Simulation summary

PBE run on ilmenite-type NiTiO₃ (remark: the highest of several in any direction) finished: LO phonon at Γ = 682 cm⁻¹
HSE06 run on paraelectric SbSI in Pnma finished: calculated band gap = 2.35 eV [lab value: band gap 1.9 eV (powder, room-temperature diffuse reflectance)]
revPBE+D3 run on Ba₄Ge₃S₉Cl₂ in P6₃ finished: energy of formation = -1.49 eV per atom
BLYP run on hexagonal close-packed Re finished: volume = 15.5 Å³ per atom [lab value: volume 14.71 Å³/atom (diffraction)]
vdW-DF-cx run on molybdenum bromide MoBr₃ in Pmmn finished: energy of formation = -0.54 eV per atom [lab value: MoBr3 (phase not stated): formation enthalpy -284 kJ/mol, or -0.736 eV/atom (298 K)]
rVV10 run on monoclinic CuO finished: net moment = 0.00 μB per atom
B3LYP run on Na₂CdGe₂S₆ in Cc finished: calculated least direct gap = 3.50 eV
r2SCAN+D3 run on tetragonal KCuF₃ in I4/mcm finished: calculated band gap = 1.20 eV
HSE06 run on Zn₂PN₃ in Cmc2₁ finished: energy of formation = -0.47 eV per atom
optB88-vdW run on L12 FeNi3 in Pm-3m finished: lattice constant a = 3.537 Å [lab value: a = 3.55 Å (cP4)]
r2SCAN+rVV10 run on chalcopyrite ZnSnAs₂ finished: lattice constant a = 5.840 Å, lattice constant c = 11.715 Å [lab value: a = 5.852 Å]
r2SCAN+rVV10, harmonic run on rock-salt SnTe in Fm-3m (remark: negative for an imaginary frequency, though its stability isn't settled) finished: TO phonon at Γ = -30.5 cm⁻¹ [lab value: zone-centre TO phonon 3.2 meV, or 25.8 cm⁻¹ (rock salt, 4 K)]